DFT results

Ta-W-Mo compound Ta3WMo2 [No. 38], -0.75% uniaxial deformation along [010]; PET-OMat-S (machine-learned potential); volume per atom 16.9 Å^3/atom
HfTi3N4 [P4/mmm], -1.5% biaxial strain in the (100) plane; MACE-MPA-0 (machine-learned potential); volume per atom 10.0 Å^3/atom
TiNiSi2 [P4/mmm], +2% uniaxial strain along [001]; PBEsol; volume per atom 12.5 Å^3/atom
SnSi4C5 [No. 44], ε_biax = -3% in the (001) plane; PBE; volume per atom 11.0 Å^3/atom
PbSrHf2O6 (lead strontium hafnium oxide) [No. 99]; PBEsol; volume per atom 14.0 Å^3/atom
Ta-Ru-Ir-Co compound TaRuIrCo [No. 47], ε_biax = -0.5% in the (100) plane; PBEsol; volume per atom 13.5 Å^3/atom
CaMg2Bi2 [P-3m1]; r2SCAN; volume per atom 30.3 Å^3/atom [measured: volume = 29.57 Å³/atom (173 K, diffraction)]
YGe3 (yttrium germanide) [No. 63], ε_biax = -1% in the (001) plane; r2SCAN; volume per atom 20.4 Å^3/atom
beta-quartz GeO2; r2SCAN; volume per atom 16.3 Å^3/atom [measured: GeO2 (P42/mnm): volume = 9.23 Å³/atom (diffraction)]
Rb2Sn2H5Br [No. 123], under 1 GPa pressure; r²SCAN+rVV10; volume per atom 20.2 Å^3/atom
Nb-Cu-Al compound Nb2CuAl [No. 47], ε_biax = -1% in the (001) plane; PBEsol; volume per atom 15.3 Å^3/atom
simple cubic Sb; PBEsol; volume per atom 28.7 Å^3/atom [measured: volume = 31.55 Å³/atom (diffraction)]